Calculated properties

Ti8ZnBi2 (C2/m) was studied in r²SCAN, where its net magnetization equals 0.00 μ_B/atom.

Within r²SCAN, ScCo2P2 (I4/mmm) is found to have a net magnetization of 0.00 μ_B/atom.

Within r²SCAN, Y3ScO (Pm-3m) is found to have a net magnetization of 0.00 μ_B/atom.

Experimentally, EuMg2Bi2 (P-3m1) has a saturation moment per atom of 1.36 μB (trigonal CaAl2Si2-type, single crystal, 2 K, SQUID magnetometry). Within r2SCAN+rVV10, EuMg2Bi2 (P-3m1) is found to have a net magnetization of 0.00 μ_B/atom.

Within r²SCAN, Ba6Ca (R-3m) is found to have a net magnetization of 0.00 μ_B/atom.

Li3MnRhO6 (C2) was studied in r2SCAN+U, where its net magnetization equals 0.09 μ_B/atom.

FeV(P2O7)2 (P1) was studied in r2SCAN+U, where its net magnetization equals 0.00 μ_B/atom.

Within r²SCAN, Y2Sc (I4/mmm) is found to have a net magnetization of 0.22 μ_B/atom.

Fe5Se4 (I4/m) was studied in r²SCAN, where its net magnetization equals 0.00 μ_B/atom.

Ti13Ge3 (Pmm2) was studied in r²SCAN, where its net magnetization equals 0.03 μ_B/atom.

Ni9GaSi2 (P4/mmm) was studied in r²SCAN, where its net magnetization equals 0.12 μ_B/atom.

Ti2Co3Ir3 (Pmmm) was studied in r²SCAN, where its net magnetization equals 0.00 μ_B/atom.